DFT results

PET-MAD-S 1.6 (machine-learned potential) predicts that the (10-10) surface of ordered Sn0.5Ge0.5 [P63/mmc, #194] (13.3-Å-thick slab) has a surface energy of 0.4 J/m2.

GGA-PBEsol gives the (0001) surface of MnFe2 [P-3m1, #164] (7.1-Å-thick slab) (remark: doubtful) a D(E) averaged from about 0.2 eV below to about 0.2 eV above EF of 1.296 states/eV per atom, a near-EF spin polarization of -10.70 % and a highest spin moment of any atom of 2.696 Bohr magnetons.

r²SCAN gives a neutral Va_Cd center (site 2 of 2) in ordered Mg0.25Cd0.5Zn0.25O [Pm, #6] (pure-element reservoirs, 32-atom supercell) (remark: doubtful: it includes the strain energy of another functional's geometry) a ΔEf of 5.3 eV.

GGA-PBE predicts that Sn2Si2Ge3C [R3m, #160] has a volume per atom of 22 Å3/atom.

In experiments on CsAs4F13 (I-4), a = 9.568, c = 6.726 Å (200 K, diffraction). GGA-PBEsol gives CsAs4F13 [I-4, #82] an a of 9.572 Å and a lattice constant c of 6.692 Å.

PET-OMat-S (machine-learned potential) gives the (1 1 0) surface of TiMo [C2/m, #12] (6.9-Å-thick slab) a surface energy of 2.3 J/m2.

MS2 predicts that the (1 0 0) surface of ordered Ga0.2Al0.8P [I-4, #82] (4.3-Å-thick slab) (remark: doubtful: it includes the strain energy of another functional's geometry) has a surface energy of 1.4 J/m2.

LDA predicts that a 2D form of Ta3CrTe8 (remark: not the ground state) has an E_vac − EF of 4.9 eV.